At the PBEsol level, a neutral vacant aluminum site (Va_Al) (site 2 of 2) in La5InAl4 in #123 (40-atom cell, from the pure elements) shows a formation energy of 1.1 eV.

At the SevenNet-l3i5 (machine-learned potential) level, Ag7AuSn in #44 shows a volume of 19 Å³ per atom.

According to HSE06, Ga2Al2BAs5 in #160 has a lattice constant a of 3.900 Å, a lattice constant c of 48.04 Å, a density of 4.558 g/cm³, a mean distance to the nearest neighbour of 2.337 Å and a shortest distance between two atoms of 2.063 Å.

At the HSE06 level, the (010) surface plane of LaRu2B2 in #70 (4.5 Å film) shows a density of states within about 0.2 eV of the Fermi level of 0.449 states/eV per atom.

At the r²SCAN+D4 level, a neutral vacant bismuth site (Va_Bi) (site 1 of 2) in Ca8Bi5S in #82 (28-atom cell) (remark: doubtful: the average over energy may be far from the value at the Fermi level itself, and can even change the other way) shows a density of states within about 0.4 eV of the Fermi level of 0.105 states/eV per atom.

According to PBEsol, V5Se4 in I4/m has a density of states within about 0.4 eV of the Fermi level of 0.715 states/eV per atom.

According to PBEsol, oxygen-site sulfur (S_O) (next to 4 Eu) in Eu2Hf2O7 in #227 (1 in 28) has a density of states within about 0.4 eV of the Fermi level of 0.791 states/eV per atom, a spin polarisation near the Fermi level of 99.37 %, a net spin moment of the cell of 48 μB and a largest spin moment on one atom of 6.085 μB.

According to TM, V substituting for Ti in L12 TiPd3 in Pm-3m (1 in 8) (remark: doubtful: it includes the strain energy of another functional's geometry) has a substitution energy of 1.4 eV.

At the LDA level, ilmenite-type ZnSnO3 in R-3 shows a theoretical band gap of 1.4 eV. When ZnSnO3 (R-3) is measured, the optical gap is 3.7 eV (at an unstated temperature, by optical absorption).

According to HSE06, tin-site hafnium (Hf_Sn) in Cu2ZnSnS4 in #121 (1 in 4) has a lattice constant a of 5.449 Å, a lattice constant c of 10.89 Å, a mean distance from the doped site to its 4 nearest neighbours of 2.407 Å and a change in volume per atom of 0.094 %.

At the r²SCAN level, the (100) surface of BaAuIn2Ge in I4mm (9.3 Å film) shows a density of states within about 0.2 eV of the Fermi level of 0.625 states/eV per atom.

According to PBEsol, germanium-site antimony (Sb_Ge) (site 1 of 3) in La2Pt3HfGe4 in #21 (1 in 12) has a substitution energy of 0.6 eV.

According to HSE06, the (100) surface of SrPd2Sb2 in P4/nmm (6.9 Å film) has a density of states within about 0.2 eV of the Fermi level of 0.508 states/eV per atom.

According to HISS, a neutral vacant iridium site (Va_Ir) in Ir2RhAl3 in #123 (24-atom cell) has a density of states within about 0.4 eV of the Fermi level of 0.191 states/eV per atom.

At the PBEsol level, W2Sb3 in #12 shows a volume of 21 Å³ per atom.

According to PBEsol, zirconium-site titanium (Ti_Zr) in beta-ZrSi (1 in 12) has a substitution energy of 0.6 eV.

According to PBEsol, Mg15Rh3CuHg2 in #12 has a volume of 20 Å³ per atom.

At the LDA level, a two-dimensional structure of MoReS4 shows an ionization potential of 4.9 eV.

At the HISS+SOC level, Ba2Zn2O2SeTe in #156 shows a theoretical band gap of 2.0 eV.

According to OFR2, tantalum-site niobium (Nb_Ta) in CrB-type TaB (7.14% Nb) has a density of states within about 0.4 eV of the Fermi level of 0.211 states/eV per atom.

At the HSE06 level, Na2Li3SbO5 in #8 shows a volume of 11 Å³ per atom.

At the r²SCAN+SOC level, the (110) surface of MgLa2Zn in P4/mmm (10.7 Å film) shows a density of states within about 0.2 eV of the Fermi level of 0.864 states/eV per atom.

According to r²SCAN, palladium-site gold (Au_Pd) (site 2 of 2) in Ti3Pd4Ag in #51 (1 in 16) has a density of states within about 0.4 eV of the Fermi level of 0.704 states/eV per atom, a spin polarisation near the Fermi level of 18.21 %, a net spin moment of the cell of 7.516 μB and a largest spin moment on one atom of 0.780 μB.

At the r²SCAN level, the (11-20) surface plane of Mn2FeCo in #160 (4.9 Å film) (remark: doubtful) shows a work function of 3.9 eV.

According to vdW-DF3-opt2, gold-site mercury (Hg_Au) in V2MoAu in #123 (1 in 8) (remark: doubtful: it includes the strain energy of another functional's geometry) has a substitution energy of 0.7 eV.

According to rVV10, CoCuCrS4 in #16 has a bulk modulus of 32 GPa.

At the PBEsol level, TiTaW4 in Cmmm shows a volume of 16 Å³ per atom.

At the TM level, calcium-site zirconium (Zr_Ca) in Ca2Rh4NiB4 in #69 (1 in 8) (remark: doubtful: it includes the strain energy of another functional's geometry) shows a substitution energy of 0.1 eV.

At the PBEsol level, the (100) surface plane of Ti2TaAl9 in #12 (13.7 Å film) shows a density of states within about 0.2 eV of the Fermi level of 0.572 states/eV per atom.

At the MS-B86bl level, Mo3SnS6Se2 in #156 shows a density of states within about 0.4 eV of the Fermi level of 0.060 states/eV per atom.

At the HSE06 level, a neutral hydrogen interstitial defect (H_i) in Cr4SbSe8 in #166 (26-atom cell) shows a net spin moment of the cell of 23.01 μB and a largest spin moment on one atom of 3.277 μB.

At the rev-vdW-DF2 level, Ba2CuGa3Al4 in P-4m2 shows a density of states within about 0.4 eV of the Fermi level of 0.373 states/eV per atom.